Calculated properties

Compound	Symmetry	Theory	Average volume per atom [A^3/atom]	measured
FeB-type BTi	-	GGA-PBE	10.7	volume 10.67 Å³/atom (diffraction)
farringtonite Mg3O8P2	-	B3LYP	12.5	volume 12.18 Å³/atom (diffraction)
monoclinic Hg3Te4Tl2	C2/c	r²SCAN-L	34.7	volume 31.42 Å³/atom (293 K, diffraction)
orthorhombic Fe2O4Si	Pnma	optB86b-vdW	10.7	volume 11.01 Å³/atom (diffraction)
orthorhombic B6Ca10Ge16O51	Pba2	GGA-PBEsol	11.3	-
BiPS4	Ibca	GGA-PBEsol	23.1	volume 24.13 Å³/atom (diffraction)
sillenite Bi12O20Ti	-	r²SCAN	16.2	volume 16.09 Å³/atom (293 K, diffraction)
rhombohedral Br3Cr	R-3	MS2	29.0	volume 25.74 Å³/atom (diffraction)
L10 HgPt	-	r²SCANh	17.5	volume 16.88 Å³/atom (diffraction)
alpha-ThSi2-type LaSi2	I4_1/amd	BEEF-vdW	21.7	-
orthorhombic CuO4S	Pnma	rev-vdW-DF2	11.5	volume 11.27 Å³/atom (100 K, diffraction)
ZnTe	F-43m	r²SCAN+rVV10	28.1	volume 28.22 Å³/atom (diffraction)
tetragonal Mn2Sb	P4/nmm	BLYP	17.8	volume 18.17 Å³/atom (diffraction)
trirutile CoO6Sb2	-	GGA-PBEsol	11.3	volume 11.14 Å³/atom (diffraction)
chalcopyrite AgAlTe2	-	GGA-PBEsol	29.9	volume 29.31 Å³/atom (diffraction)
zinc-blende ClCu	-	r²SCAN0	19.7	volume 19.90 Å³/atom (diffraction)